First-principles data

CaC4Se4 (space group #141); SevenNet-0+D3(BJ) (machine-learned potential) (remark: without LO-TO splitting); ω_max(Γ): 1943 cm-1
MgLaCu2 (space group #225), +2.4% biaxial strain in the (111) plane; DFT-r2SCAN (remark: without LO-TO splitting); ω_max(Γ): 238 cm-1
Al2In (space group C2/m); DFT-HSE06 (remark: without LO-TO splitting); ω_max(Γ): 280 cm-1
ZnHfO3 (space group #161); r2SCAN+D3(BJ)-ATM (remark: without LO-TO splitting); ω_max(Γ): 763 cm-1
SrCr2C2 (space group I4/mmm), +1% biaxial strain in the (001) plane; DFT-HSE06 (remark: without LO-TO splitting); ω_max(Γ): 573 cm-1
MnFe2Co (space group I4/mmm); MACE-MPA-0 (machine-learned potential) (remark: without LO-TO splitting); ω_max(Γ): 207 cm-1
HfZrB2 (space group Amm2); PET-OMAD-S (machine-learned potential) (remark: without LO-TO splitting); ω_max(Γ): 628 cm-1
Pb2Zn3S2Te3 (space group #160); DFT-PBEsol (remark: without LO-TO splitting); ω_max(Γ): 294 cm-1
ZrN (space group P-62m), +2.4% biaxial strain in the (0001) plane, other dimensions held; DFT-PBEsol (remark: without LO-TO splitting); ω_max(Γ): 620 cm-1
Ti3PtZn2 (space group P-3m1); DFT-PBEsol (remark: without LO-TO splitting); ω_max(Γ): 266 cm-1
Ni5Ge (space group #65); DFT-r2SCAN (remark: without LO-TO splitting); ω_max(Γ): 290 cm-1
SrCaSb (space group I4/mmm); DFT-PBEsol (remark: without LO-TO splitting); ω_max(Γ): 213 cm-1
Na2ZnSnS4 (space group #121); PET-OMAD-S+D3(BJ) (machine-learned potential) (remark: without LO-TO splitting); ω_max(Γ): 353 cm-1
ferroelectric lithium tantalate (space group #161), -1.6% biaxial strain in the (10-10) plane; DFT-PBEsol (remark: without LO-TO splitting); ω_max(Γ): 915 cm-1
2H-copper gallium oxide (space group #194); DFT-PBEsol (remark: without LO-TO splitting); ω_max(Γ): 749 cm-1 [observed: CuGaO2 (rhombohedral delafossite, R-3m): highest zone-centre phonon = 729 cm⁻¹ (Raman spectroscopy)]
NaTaN2 (space group #166), at 2.5 GPa; DFT-PBEsol (remark: without LO-TO splitting); ω_max(Γ): 673 cm-1